DFT results

Compound	Space group	System	observed	Method	V/N [Å^3/atom]
Ta4ZrNbW2Co4	#38	biaxially strained by +0.75% in the (001) plane	-	r2SCAN+SOC	15.3
Cs2Mg3Zr2S8	#2	-	-	MACE-MPA-0+D3(BJ) (machine-learned potential)	26.7
ordered Si1.5Ge1.5N4	#9	-	-	r²SCAN	11.4
Ga3B4P7	#119	biaxially strained by -3% in the (100) plane	-	HSE06	14.3
Ca3SiO	#74	uniaxial [010] strain of -2.4%	unstrained Ca3SiO (Pnma): volume = 20.98 Å³/atom (diffraction)	r²SCAN	20.4
Zn2Si	#225	biaxially strained by -2% in the (001) plane	-	r²SCAN	16.3
Hf4Zr2TiCrN4	Imm2	-	-	HISS	14.7
InB3N3As	#160	-	-	HISS+SOC	9.9
ordered In0.8Al0.2P	#44	-	-	PBEsol	24.3
Au3AgZn4	#166	pressurized to 5 GPa	-	r²SCAN	15.0
TiMoC	R-3m	-	-	PBEsol	12.4
Ba2N2F	#15	-	-	r²SCAN	19.8
Cu2HgGeSe2Te2	#42	-	-	PET-OMAD-S (machine-learned potential)	25.4
WC-type ZrS	-	biaxially strained by -2% in the (10-10) plane	unstrained ZrS (P4/nmm): volume = 19.88 Å³/atom (diffraction)	rMS-RPBEl	17.5
BaPtZn	#194	-	-	PBEsol	25.1
CsTl2NbSe4	I-42m	-	-	r²SCAN	34.7